DFT results

At the DFT-PBEsol level, SnAuCu2 in No. 123 shows a formation energy of -0.02 eV/atom.
According to MACE-MPA-0 (machine-learned potential), SbAl4PAs4 in No. 44 has a formation energy of -0.32 eV/atom.
According to DFT-PBEsol, Ni3Pt2Co2 in No. 166 has a formation energy of 0.04 eV/atom.
At the MACE-MPA-0 (machine-learned potential) level, SnIn2Rh6Ti3 in No. 71 shows a formation energy of -0.71 eV/atom.
At the MS-B86bl level, Ca6CTeCl6 in No. 123 shows a formation energy of -1.67 eV/atom.
According to vdW-DF2, Ta7ZrC4 in No. 6 (remark: doubtful: it includes the strain energy of another functional's geometry) has a formation energy of -0.55 eV/atom.
At the DFT-r2SCAN level, Ga4CuIr3La2 in No. 115 shows a formation energy of -0.70 eV/atom.
According to DFT-PBEsol, AlSb in Cmcm has a formation energy of 0.01 eV/atom. Measurements on AlSb (F-43m) find a formation enthalpy of -50.2 kJ/mol.
According to MACE-MPA-0 (machine-learned potential), AlLiO2 in No. 8 has a formation energy of -2.75 eV/atom. In the lab, AlLiO2 (P41212) shows a formation enthalpy of -3.08 eV/atom (298 K, Kubaschewski's thermochemical tables).
At the DFT-PBEsol level, TiTaCo4Ir2 in Pmm2 shows a formation energy of -0.41 eV/atom.
According to rMS-RPBEl, Pt2YP2 in No. 129 has a formation energy of -0.95 eV/atom.
At the SCAN level, NbHf7C2N2 in No. 25 (remark: doubtful: it includes the strain energy of another functional's geometry) shows a formation energy of -1.02 eV/atom.
At the PET-OMat-S (machine-learned potential) level, CaAuBi in P4/nmm shows a formation energy of -0.59 eV/atom.
According to SevenNet-0 (machine-learned potential), Zr6Y2SO in No. 225 has a formation energy of -0.70 eV/atom.
According to r2SCAN+rVV10, PtCoSe4 in No. 1 has a formation energy of -0.38 eV/atom.
At the PET-MAD-S 1.6 (machine-learned potential) level, Al2GaLa2Sb in No. 187 shows a formation energy of -0.70 eV/atom.
At the DFT-r2SCAN level, Rh6WNb in No. 164 (remark: doubtful: it includes the strain energy of another functional's geometry) shows a formation energy of -0.42 eV/atom.
At the DFT (LDA) level, C10H12N2O8Se2 in P-1 (remark: doubtful: it includes the strain energy of another functional's geometry) shows a formation energy of -0.34 eV/atom.
At the DFT-PBEsol level, half-Heusler ScAuSn in F-43m shows a formation energy of -0.83 eV/atom.
At the DFT-HSE06 level, PbSrTeO6 in No. 149 shows a formation energy of -1.54 eV/atom.
According to DFT-PBEsol, TlCuPtSc in No. 216 has a formation energy of -0.45 eV/atom.
At the DFT (LDA) level, RbClF in No. 139 (remark: doubtful: it includes the strain energy of another functional's geometry) shows a formation energy of -2.03 eV/atom.
At the DFT (LDA) level, Lu2YAs3 in No. 139 (remark: doubtful: it includes the strain energy of another functional's geometry) shows a formation energy of -1.51 eV/atom.
According to DFT-HSE06, SnSrLi2Se4 in No. 121 (remark: doubtful: it includes the strain energy of another functional's geometry) has a formation energy of -1.28 eV/atom.
At the DFT-PBEsol level, NiLaSb in No. 194 shows a formation energy of -0.89 eV/atom.
At the DFT-PBEsol level, GaInAg2SeTe3 in No. 8 (Cm order with 50% unlike pairs) shows a formation energy of -0.23 eV/atom.
At the r2SCAN-L level, PtCr2B2 in No. 71 (remark: not the ground state; doubtful: it includes the strain energy of another functional's geometry) shows a formation energy of -0.12 eV/atom.
At the MACE-MPA-0 (machine-learned potential) level, In5PAs4 in Imm2 shows a formation energy of -0.24 eV/atom.
At the DFT-HSE06 level, ZnLiTlS2 in No. 119 shows a formation energy of -0.88 eV/atom.
At the r2SCAN-L level, Sn3Ni4MgCa2 in No. 115 (remark: doubtful: it includes the strain energy of another functional's geometry) shows a formation energy of -0.36 eV/atom.
At the WC level, ZrLa2MgO6 in No. 148 (remark: doubtful: it includes the strain energy of another functional's geometry) shows a formation energy of -3.37 eV/atom.
At the revTPSS level, In2AgPdNi2 in No. 38 (remark: doubtful: it includes the strain energy of another functional's geometry) shows a formation energy of 0.00 eV/atom.